Simulation summary

Calculations on B3P2As (space group #119) (-0.5% axial strain in the [100] direction) with HSE06@PBE yield a theoretical band gap of 1.8 eV. With vdW-DF-cx, we obtain for GaInSe2 (space group #186) a theoretical band gap of 0.4 eV. In experiments on unstrained BaFe2As2 (phase not stated), the band gap is 0 eV (a metal, no gap). With optB88-vdW, we obtain for tetragonal BaFe2As2 (space group I4/mmm) (-0.8% uniaxial strain along [001]) a theoretical band gap of 0.0 eV. Measurements on unstrained BC2N (phase not stated) find a band gap of 2.0 eV. With DFT (PBEsol), we obtain for BC2N (space group #17) (-0.8% (010) biaxial strain) a theoretical band gap of 2.0 eV. With HSE06@PBE, we obtain for Li4Hg2SiGeO8 (space group Pm) a theoretical band gap of 2.9 eV. In experiments on unstrained La2O3 (P-3m1), the band gap is 5.34 eV (optical spectra). With HSE06@PBE, we obtain for lanthana (space group #191) (+2% (0001) biaxial strain) a theoretical band gap of 3.0 eV. Calculations on InGa2N3 (space group P3m1) (+3% biaxial strain in the (0001) plane) with HSE06@PBE yield a theoretical band gap of 1.4 eV. Experiment gives unstrained ZnO (P63mc) a band gap of 3.4 eV (0 K). Calculations on wurtzite zinc(II) oxide (+2.4% axial strain in the [0001] direction) with GW (G0W0 from PBEsol) yield a theoretical band gap of 1.8 eV. Experiment gives SiC (4H, P63mc) at ambient pressure a band gap of 3.2 eV (298 K). With GFN1-xTB (tight binding), we obtain for 4H-SiC (space group P63mc) (at 12 GPa) a theoretical band gap of 2.4 eV. With DFT-LDA, we obtain for GeSn4 (space group R-3m) (+2.4% uniaxial strain along [010]) a theoretical band gap of 0.0 eV. Calculations on HfZrO4 (space group P-4m2) (+1.6% uniaxial strain along [110], other dimensions held) with HSE06@PBE yield a theoretical band gap of 6.2 eV. Calculations on Cd5S3Se2 (space group R3m) (+3% biaxial strain in the (0001) plane, other dimensions held) with DFT (PBEsol) yield a theoretical band gap of 0.6 eV.